DFT results

formula & space group & system & theory & remark & result & lab value \\
\hline
NiCuAl(110) surface & F4̄3m & 3.9 Å thick film & DFT (PBE) & - & near-Fermi-level density of states (DOS, window half-width ≈ 0.2 eV) 0.452 states/eV per atom & - \\
Mg₃Zn₄S₃Se₄ & Imm2 & P-on-Se substitution (site 4 of 4), doped with 25% phosphorus & r2SCAN meta-GGA & - & calculated largest energy gap near the Fermi level 2.114 eV; calculated electronic gap between occupied and empty levels 0.000 eV & - \\
ordered SnS₁.₅Se₀.₅ & Cm & two-dimensional structure, 2-layer-thick film & DFT-LDA & doubtful & EA 5.8 eV & - \\
SrCaTi₂O₆(100) surface & I4̄2m & 8.1 Å thick film & rigid-ion Morse (force field) & - & surface energy per unit area 1.6 J/m^2 & - \\
Bi₂Te₃ & R3̄m & two-dimensional structure, 2-layer-thick film & r²SCAN+D3(BJ) & doubtful: it includes the strain energy of another functional's geometry & cleavage energy Ecl 0.3 J/m^2 & - \\
BaSrNiAsO₆ & F4̄3m & neutral Ba vacancy, vs. pure elements, 40 atoms/cell & DFT (PBEsol) & - & E_f 8.8 eV & - \\
ordered RuGe₀.₅Si₀.₅ & P2₁ & - & HSE06 hybrid DFT & doubtful: the step to a band edge, which was taken from another method's bands, may not hold here & calculated minimum direct band gap 0.663 eV & RuGe0.5Si0.5 (alloy, P213): band gap 0.2 eV (electrical transport) \\
PbGa₂O₄ & Ama2 & - & DFT (PBEsol) & doubtful & average electron effective mass 0.92 m_e & - \\
Be₂Pb₂As₃P & R3m & - & PET-OMAD-S (machine-learned potential) & - & bulk elastic modulus 59 GPa & - \\
InGaAsSb(112̄0) surface & R3m & 4.4 Å thick film & DFT-LDA & doubtful: it includes the strain energy of another functional's geometry & surface energy per unit area 0.5 J/m^2 & - \\
ScInGa₂O₆ & Cm & - & DFT (PBE) & doubtful & orientationally averaged effective hole mass (harmonic average) 1.216 m_e & - \\
Zr₂AlC MAX phase & P6₃/mmc & neutral Zr-on-Al antisite, 32-atom host supercell & LAK & - & near-Fermi-level density of states (DOS, window half-width ≈ 0.4 eV) 0.409 states/eV per atom & - \\
LaBr2Cl & Pm & - & DFT (PBEsol) & - & Voigt–Reuss–Hill shear modulus 17.06 GPa; VRH Young's modulus 43.60 GPa; highest phonon frequency at q = 0 for the cell used in the calculation 212.6 cm-1; E_mix (ref. LaCl₃ and LaBr₃, both P63/m) 4.435 meV/atom; Poisson's ratio (Hill) 0.278; polycrystalline P-wave velocity 3.386 km/s & - \\
LiAlTe2 & I-42d & - & HSE06 hybrid DFT & - & calculated band gap 3.1 eV & - \\
ordered Ta₀.₅Nb₀.₅Al₃ & C2/m & - & SevenNet-0 (machine-learned potential) & - & formation energy -0.4 eV/atom & - \\
Zr₂W₂C₃ & R3m & neutral C vacancy (site 1 of 3), vs. pure elements, 28 atoms/cell & r2SCAN meta-GGA & - & E_f 1.9 eV & - \\
BP & P6₃/mmc & two-dimensional structure, layer number N = 1 & rev-vdW-DF2 & - & EA 4.3 eV & - \\
ZrN & P6₃/mmc & Hf-on-Zr substitution, doped with 5.56% hafnium & r2SCAN meta-GGA & - & lattice parameter along the a axis 3.183 Å; cell parameter along the c axis 5.487 Å; mean dopant-site bond length (CN = 6) 2.267 Å; relative change in mean atomic volume -0.297 % & - \\
Cu3Au-type PtCu₃ & - & - & DFT (PBE) & - & formation energy -0.1 eV/atom & formation enthalpy -43.2 kJ/mol \\
hcp Au & - & substitutional Cd impurity, 1/36 substitution & DFT (PBE) & doubtful & near-Fermi-level density of states (DOS, window half-width ≈ 0.4 eV) 0.306 states/eV per atom & - \\
Zn₅S₂Se₂Te(100) surface & Imm2 & 4.0 Å thick film & r²SCAN+D3(BJ) & - & calculated band gap 2.3 eV & - \\
RuSbAs & Pmn2₁ & Mn-on-Ru substitution, -1% biaxial strain in the (010) plane (indexed on the ordered cell), 12.5% Mn doping & mBJ & - & total magnetization of the cell 3 μB; highest spin moment of any atom 2.806 μB & - \\
In2PSb & R3m & - & PET-OMat-S (machine-learned potential) & - & single-crystal elastic constant C44 16.96 GPa & - \\
BiTaTe₄ & Pmn2₁ & - & PET-MAD-S 1.6 (machine-learned potential) & - & V/N 34 Å3/atom & - \\